First-principles data

DFT-HSE06 gives monoclinic Ca2LaRuO6 (Pc) a calculated minimum direct band gap of 2.84 eV and a calculated fundamental gap including spin–orbit effects of 2.66 eV.
DFT-HSE06 gives monoclinic Cu3In2GaSe6 (C2) a calculated minimum direct band gap of 0.95 eV and a calculated fundamental gap including spin–orbit effects of 0.87 eV.
DFT-HSE06 predicts that orthorhombic CdZn4Te4S (Imm2) has a calculated minimum direct band gap of 2.02 eV.
DFT-HSE06 predicts that La2PdSe3 (Pnma) has a calculated minimum direct band gap of 0.77 eV.
DFT-HSE06 gives triclinic magnesium metavanadate (P-1) a calculated minimum direct band gap of 4.03 eV.
DFT-HSE06 predicts that monoclinic SnAsN3 (P21) has a calculated minimum direct band gap of 3.01 eV.
DFT-HSE06 gives tetragonal RbPrTe4 (P4/nbm) (remark: 4f levels left out) a calculated minimum direct band gap of 1.59 eV.
r²SCANh gives monoclinic NaCa2OsO6 (P21/c) a calculated minimum direct band gap of 0.92 eV, a crystal density of 5.24 g cm⁻³ and a formation energy with respect to competing phases of -19 meV per atom.
r²SCANh predicts that Ca2DyTaO6 (P21/c) (remark: 4f levels left out) has a calculated minimum direct band gap of 5.52 eV.
DFT-HSE06 gives monoclinic Sc2OSe2 (C2/m) a calculated minimum direct band gap of 2.48 eV, a crystal density of 4.32 g cm⁻³ and a formation energy with respect to competing phases of 43 meV per atom.
DFT-HSE06 predicts that orthorhombic gadolinium scandate (Pnma) has a calculated minimum direct band gap of 6.18 eV and a calculated fundamental gap including spin–orbit effects of 6.16 eV.
DFT-HSE06 gives tetragonal germanium(IV) sulfide (P42/nmc) a calculated minimum direct band gap of 2.46 eV.
DFT-HSE06 predicts that monoclinic Ta12MoO33 (C2) has a calculated minimum direct band gap of 4.11 eV and a calculated fundamental gap including spin–orbit effects of 3.70 eV.
DFT-HSE06 predicts that trigonal LiBiSnTe3 (P3m1) has a calculated minimum direct band gap of 0.81 eV and a calculated fundamental gap including spin–orbit effects of 0.08 eV.
HSEsol gives orthorhombic AlTi2O5 (Cmcm) a calculated minimum direct band gap of 1.42 eV, a crystal density of 3.95 g cm⁻³ and a formation energy with respect to competing phases of 31 meV per atom.
DFT-HSE06 predicts that monoclinic iron chromium sulfide (C2/m) has a calculated minimum direct band gap of 1.93 eV.
DFT-HSE06 gives tetragonal BaZrN2 (P4/nmm) a calculated minimum direct band gap of 2.07 eV. When it is measured, the smallest direct gap is 1.99 eV (298 K, diffuse reflectance).
r²SCAN0 gives C-type scandia a calculated minimum direct band gap of 6.88 eV and a crystal density of 3.89 g cm⁻³. Experimentally, it has a band gap of 5.7 eV and a density of 3.864 g/cm³ (powder, given as specific gravity).
r²SCAN+rVV10 gives orthorhombic Cd4Se3S (Pmm2) a calculated minimum direct band gap of 1.09 eV.
DFT-HSE06 predicts that tetragonal Ag2HgGeTe4 (I-4) has a calculated minimum direct band gap of 0.55 eV.
DFT-HSE06 predicts that cubic zinc(II) oxide (F-43m) has a calculated minimum direct band gap of 2.38 eV, a crystal density of 5.66 g cm⁻³ and a formation energy with respect to competing phases of 11 meV per atom. In the lab, it shows a band gap of 3.27 eV (zinc blende). In the lab, ZnO (P63mc) shows a density of 5.6 g/cm³ (pigment).
DFT-HSE06 gives defect chalcopyrite cadmium gallium telluride a calculated minimum direct band gap of 1.95 eV, a calculated fundamental gap including spin–orbit effects of 1.63 eV, a crystal density of 5.49 g cm⁻³ and a formation energy with respect to competing phases of -17 meV per atom. In the lab, CdGa2Te4 (I-4) shows a density of 5.771 g/cm³ (X-ray diffraction).
DFT-HSE06 gives monoclinic Ba8Bi4O3 (C2) a calculated minimum direct band gap of 0.45 eV.
HSE06+D3 gives rhombohedral KSeH (R3m) a calculated minimum direct band gap of 3.86 eV, a crystal density of 2.75 g cm⁻³ and a formation energy with respect to competing phases of -67 meV per atom.
r²SCANh gives monoclinic LiNb7O12 (P21/c) a calculated minimum direct band gap of 0.81 eV, a calculated fundamental gap including spin–orbit effects of 0.81 eV, a crystal density of 5.60 g cm⁻³ and a formation energy with respect to competing phases of 65 meV per atom.
HSE06+D3 predicts that LaF3 (P63/mmc) has a calculated minimum direct band gap of 9.57 eV, a crystal density of 6.03 g cm⁻³ and a formation energy with respect to competing phases of 21 meV per atom. Measurements on LaF3 (P-3c1) find a band gap of 10.0 eV (approximate) and a density of 5.936 g/cm³.
DFT-HSE06 gives rhombohedral YCu3Te3 (R-3) a calculated minimum direct band gap of 1.79 eV and a calculated fundamental gap including spin–orbit effects of 1.05 eV. In experiments on YCu3Te3 (trigonal, P-3), the band gap is 0.72 eV (thermal gap from conductivity).
DFT-HSE06 gives CuMnO2 (C2/m) a calculated minimum direct band gap of 2.50 eV.
DFT-HSE06 predicts that orthorhombic CdBeSe2 (Pna21) has a calculated minimum direct band gap of 2.82 eV and a calculated fundamental gap including spin–orbit effects of 2.69 eV.
DFT-HSE06 gives Sr3Ga3Ge2TaO14 (P321) a calculated minimum direct band gap of 5.41 eV.
HSE06+D3 predicts that tetragonal AgCd2GaTe4 (I-42m) has a calculated minimum direct band gap of 1.53 eV, a crystal density of 6.05 g cm⁻³ and a formation energy with respect to competing phases of 7 meV per atom.
DFT-HSE06 gives triclinic Tl2SiSe3 (P-1) a calculated minimum direct band gap of 2.22 eV.